Compound, Symmetry, Case, Theory, Remark, Result, experiment
Sr2CaSnTe4, P2/m, "Pb substituting for Sn, 1 in 4", r2SCAN+rVV10, -, substitutional energy -0.6 eV, -
hexagonal AlCu6Mg, P-6m2, "neutral Mg_Cu defect (site 2 of 2), 24-atom cell, from the pure elements", HSE06, doubtful: it includes the strain energy of another functional's geometry, formation energy E_f 0.7 eV, -
monoclinic Y8C4Bi, C2/m, "neutral V_C defect (site 2 of 2), 26-atom cell", GGA-PBEsol, -, average DOS within approximately ±0.4 eV of the Fermi level 0.836 states/eV per atom, -
monoclinic Co2MnSe6, C2/m, -, HISS, "doubtful: the cells may be in different spin or electronic states, so their differences needn't come from the stated change", spin polarisation near the Fermi level 14.14 %, -
orthorhombic BaSO4, Pnma, "(0 0 1) slab, 10.7 Å film", PBEsol+D3(BJ), -, IP 6.6 eV, -
orthorhombic Cd5Rb2As4, Cmcm, -, r²SCAN, -, a 12.50 Å; lattice constant b 7.641 Å; unit-cell edge length c 12.57 Å, "a = 12.432, b = 7.587, c = 12.507 Å (200 K, diffraction, on the paper's own axes)"
TaBa2As3, -, "thin film exposing the (100) face, about 13 Å thick (on the ordered crystal's own axes), with P for the outermost As", HSE06, -, calculated band gap 0.0 eV, -
Ba4Si2Te5S3, P1, -, GGA-PBEsol, -, electron effective mass 0.61 m₀, -
tetragonal Zr5C2N3, I4/mmm, "neutral V_N defect (site 2 of 2), 50-atom cell, from the pure elements", GGA-PBEsol, doubtful, formation energy E_f 3.3 eV, -
orthorhombic PdFr2Sb, Amm2, -, GGA-PBEsol, -, average DOS within approximately ±0.4 eV of the Fermi level 0.671 states/eV per atom, -
Pt8Ge, I4/mmm, "(100) surface, 8.3 Å film", r²SCAN, -, mean nearest-neighbor separation 2.616 Å; film thickness (nucleus to nucleus) 7.475 Å; separation of the closest pair of atoms 2.459 Å, -
monoclinic MoSnS3Se, C2/m, "isolated sheet, 1 layer", LDA, doubtful, workfunction 5.8 eV, -
tetragonal Ga3Cu4PtY2, P-4m2, "neutral Ga_Y defect, 30-atom cell, from the pure elements", optB88-vdW, doubtful: it includes the strain energy of another functional's geometry, formation energy E_f 2.8 eV, -
rhombohedral Al5P2Sb3, R3m, "neutral V_P defect (site 2 of 2), 70-atom cell, from the pure elements", SCAN+rVV10, doubtful: it includes the strain energy of another functional's geometry, formation energy E_f 3.8 eV, -
monoclinic Al8Mn4La, C2/m, "Zn_Al defect (10-fold site), 1 in 16", HSE06, not the ground state, average DOS within approximately ±0.4 eV of the Fermi level 0.336 states/eV per atom; spin polarisation near the Fermi level -33.75 %; net spin magnetic moment per cell 29.05 Bohr magnetons; maximum site-projected spin moment 3.977 Bohr magnetons, -
In2TeMoO8, Cmmm, "(100) surface, 10.1 Å film", GAM, doubtful, workfunction 6.6 eV, -
orthorhombic Cu2BaTe2, Pnma, -, r²SCAN, -, calculated smallest direct gap 0.816 eV, -
LaAgCu, C2/m, "(001) surface, 11.5 Å film", HSE06, doubtful: it includes the strain energy of another functional's geometry, surface energy 0.9 J m⁻², -
InGa5Al2Sb8, P1, "neutral In-on-Al antisite (site 1 of 2), 32-atom cell", r²SCAN, -, average outward relaxation of the first-neighbor shell around the defect 0.109 Å; maximum displacement of a host atom from its unrelaxed position 0.131 Å, -
tetragonal Ag4Au, I4/mmm, "(1 0 1) slab, 8.5 Å film", MS-B86bl, -, workfunction 4.1 eV, -
chalcopyrite SnCdP2, -, "Ag_Sn defect, 1 in 8", MACE-MPA-0 (machine-learned potential), -, substitutional energy 1.4 eV, -
tetragonal Zn3AgTi12, P4/mmm, "Au_Zn defect (site 2 of 2), 1 in 6", HSE06, -, average DOS within approximately ±0.4 eV of the Fermi level 0.887 states/eV per atom, -
rhombohedral LaHCl2, R3m, "isolated sheet, 2 layers", HSE06+D3, -, z_max − z_min of the atomic positions 10.16 Å; mean spacing of neighbouring layers 6.624 Å, -
Mn2Fe2Co, R3m, -, LDA, -, average DOS within approximately ±0.2 eV of the Fermi level 1.554 states/eV per atom, -
hexagonal GaZnMn4C2, P-6m2, -, r²SCAN, doubtful, lowest Γ-point phonon frequency excluding acoustic modes (imaginary reported as negative) 86.50 1/cm, -
Na3InCl6, P-31c, "neutral Na vacancy (site 2 of 2), 40-atom cell", r²SCAN, -, maximum displacement of a host atom from its unrelaxed position 2.568 Å, -
rhombohedral GaPtCoTi, R3m, "neutral V_Ga defect, 32-atom cell", r²SCAN, -, average DOS within approximately ±0.4 eV of the Fermi level 0.474 states/eV per atom; spin polarisation near the Fermi level -0.34 %; net spin magnetic moment per cell 1.196 Bohr magnetons; maximum site-projected spin moment 1.713 Bohr magnetons, -
rhombohedral Sn4Ti6Y, R-3m, "(10-11) slab, 4.8 Å film", HSE06, doubtful: it includes the strain energy of another functional's geometry, surface energy 1.5 J m⁻², -
monoclinic CoCr7Mo2Sc2, P21, middle pair, HSE06, -, average DOS within approximately ±0.4 eV of the Fermi level 0.600 states/eV per atom, -
YAl, Pm-3m, "neutral Al vacancy, 32-atom cell, Al-rich", vdW-DF2, -, formation energy E_f 1.0 eV, -
tetragonal In4Pd, P4/nbm, "(1 0 1) slab, 4.3 Å film", GGA-PBEsol, -, average DOS within approximately ±0.2 eV of the Fermi level 0.430 states/eV per atom, -
Sc3In3Ga2N8, P2/m, "neutral In vacancy (site 2 of 2), 32-atom cell", GGA-PBEsol, "doubtful: the moment doesn't fit the electron count, so bands are partly filled on this k-mesh", calculated largest energy gap near the Fermi level 1.092 eV; calculated energy separation between the highest filled and lowest empty states 0.000 eV, -